ordered Sr0.5Ca0.5AgAs (P-3m1) by DFT-r2SCAN → r2SCAN gap without the coupling 0.10 eV
Y2TiSnO7 (Imma) by DFT-r2SCAN → r2SCAN gap without the coupling 3.39 eV
AcBrCl2 (Pm) by DFT-r2SCAN → r2SCAN gap without the coupling 5.13 eV
Rb3AlF6 (C2/m) by DFT-r2SCAN → r2SCAN gap without the coupling 7.23 eV
CsKAgP (P21/m) by DFT-r2SCAN → r2SCAN gap without the coupling 1.34 eV
Ti4Ge(PO4)6 (R3) by DFT-r2SCAN → r2SCAN gap without the coupling 3.18 eV
Fr2KYI6 (Fm-3m) by DFT-r2SCAN → r2SCAN gap without the coupling 3.71 eV
Tl4BiCl7 (C2/m) by DFT-r2SCAN → r2SCAN gap without the coupling 2.10 eV
NaInAs2O7 (C2/c) by DFT-r2SCAN → r2SCAN gap without the coupling 3.42 eV
Bi3O4Cl (C2/c) by DFT-r2SCAN → r2SCAN gap without the coupling 3.00 eV; vs experiment: band gap = 3.16 eV (powder, optical absorption edge)
CaSn4Se5 (Immm) by DFT-r2SCAN → r2SCAN gap without the coupling 0.16 eV
NaLa(CO3)2 (Pmc21) by DFT-r2SCAN → r2SCAN gap without the coupling 4.75 eV
PbAcTaO6 (P-31c) by DFT-r2SCAN → r2SCAN gap without the coupling 2.55 eV
TlPb2BrF4 (P4/mmm) by DFT-r2SCAN → r2SCAN gap without the coupling 3.28 eV
LiHgI (Cmcm) by DFT-r2SCAN → r2SCAN gap without the coupling 1.55 eV
FrK2PdF5 (P4/mbm) by DFT-r2SCAN → r2SCAN gap without the coupling 2.75 eV